First-principles data

r2SCAN predicts that Lu substituting for La in La2BiO2 [I4/mmm] (25% Lu) has a mean density of states in a window of roughly ±0.4 eV centred on E_F of 0.146 states/eV per atom.
PBEsol gives B incorporated on the N sublattice (next to 4 Nb and 2 Ti) in TiNbCN [I-4m2] (12.5% B) a mean density of states in a window of roughly ±0.4 eV centred on E_F of 0.343 states/eV per atom.
LDA predicts that CsMn2P2 [I4/mmm] has a mean density of states in a window of roughly ±0.4 eV centred on E_F of 0.775 states/eV per atom, a spin polarization near the Fermi level of -54.59 % and a largest local magnetic moment (spin contribution) of 1.642 μB. When it is measured, the ordered moment is 2.94 μB (for Mn, 3.5 K, neutron powder diffraction).
LDA predicts that W substituting for Ti (next to 2 C and 4 N) in Ti5CN4 [I4/m] (1 in 15) has a mean density of states in a window of roughly ±0.4 eV centred on E_F of 0.408 states/eV per atom.
PBEsol gives ordered Mg0.25Cd0.5Zn0.25O [Pmmm] a mean density of states in a window of roughly ±0.4 eV centred on E_F of 0.022 states/eV per atom and a max. Γ phonon freq. (computed cell) of 513.2 1/cm.
rSCAN predicts that Si4GeC3 [P3m1] has a mean density of states in a window of roughly ±0.4 eV centred on E_F of 0.199 states/eV per atom.
r2SCAN gives Sc incorporated on the vanadium sublattice in rock-salt VC (1 in 16) a mean density of states in a window of roughly ±0.4 eV centred on E_F of 0.528 states/eV per atom.
PBEsol gives Nb3TiN4 [P-6m2] a mean density of states in a window of roughly ±0.4 eV centred on E_F of 0.357 states/eV per atom.